1. Zr$_{2}$Cd [I4/mmm, no. 139]: PBE (remark: without LO-TO splitting) maximum zone-center phonon frequency (no LO-TO splitting) 178 cm^-1
2. Rh$_{2}$AgCu$_{3}$ [Pm, no. 6]: MACE-MPA-0 (machine-learned potential) (remark: without LO-TO splitting) maximum zone-center phonon frequency (no LO-TO splitting) 213 cm^-1
3. ordered Zr$_{0.5}$Ti$_{0.5}$O$_{2}$ [I$\bar{4}$m2, no. 119], +3% [001] uniaxial strain: rigid-ion Morse (force field) (remark: without LO-TO splitting) maximum zone-center phonon frequency (no LO-TO splitting) 945 cm^-1 [expt.: unstrained Zr0.5Ti0.5O2 (zirconium titanate, Zr/Ti disordered, Pbcn): highest zone-centre phonon = 790 cm⁻¹ (powder, Raman spectroscopy)]
4. TiCu [P$\bar{6}$m2, no. 187]: EAM (force field) (remark: doubtful: it relaxed to a cell whose proportions differ from the given one's by over 8%; without LO-TO splitting) maximum zone-center phonon frequency (no LO-TO splitting) 282 cm^-1
5. ordered In$_{0.5}$Ga$_{0.5}$N [P3m1, no. 156], [0001]–[1$\bar{1}$00] shear strain: +2.4%: PBEsol (remark: without LO-TO splitting) maximum zone-center phonon frequency (no LO-TO splitting) 646 cm^-1
6. In2ScAlN4 [Cm]: PET-OMat-S (machine-learned potential) (remark: without LO-TO splitting) maximum zone-center phonon frequency (no LO-TO splitting) 622 cm^-1
7. ordered AlAs$_{0.75}$Sb$_{0.25}$ [R3m, no. 160], +2% (0001) biaxial strain: PBE (remark: without LO-TO splitting) maximum zone-center phonon frequency (no LO-TO splitting) 358 cm^-1
8. AuGaF$_{4}$ [Cmmm, no. 65]: LDA (remark: without LO-TO splitting) maximum zone-center phonon frequency (no LO-TO splitting) 572 cm^-1
9. Ti3Cu2Al2 [I4mm]: MACE-MPA-0 (machine-learned potential) (remark: without LO-TO splitting) maximum zone-center phonon frequency (no LO-TO splitting) 278 cm^-1
10. carbon (C), atomically thin sheet: rSCAN (remark: without LO-TO splitting) maximum zone-center phonon frequency (no LO-TO splitting) 1612 cm^-1
11. LuNi$_{2}$Si$_{2}$ [I4/mmm, no. 139], (001) biaxial strain, ε$_{∥}$ = -3%, ε$_{⊥}$ = 0: PBEsol (remark: without LO-TO splitting) maximum zone-center phonon frequency (no LO-TO splitting) 485 cm^-1
12. SnAl4 [R-3m]: PET-OMat-S (machine-learned potential) (remark: without LO-TO splitting) maximum zone-center phonon frequency (no LO-TO splitting) 311 cm^-1
13. MoReS$_{4}$, atomically thin sheet: PBE (remark: without LO-TO splitting) maximum zone-center phonon frequency (no LO-TO splitting) 408 cm^-1
14. sodium indate (NaInO$_{2}$) [R$\bar{3}$m, no. 166]: PBEsol (remark: without LO-TO splitting) maximum zone-center phonon frequency (no LO-TO splitting) 533 cm^-1
15. GaAlBN3 [P3m1]: PBEsol (remark: without LO-TO splitting) maximum zone-center phonon frequency (no LO-TO splitting) 1078 cm^-1
16. Sc2Te3, sheet, -2% uniaxial strain along a shortest lattice vector: PBE (remark: without LO-TO splitting) maximum zone-center phonon frequency (no LO-TO splitting) 247 cm^-1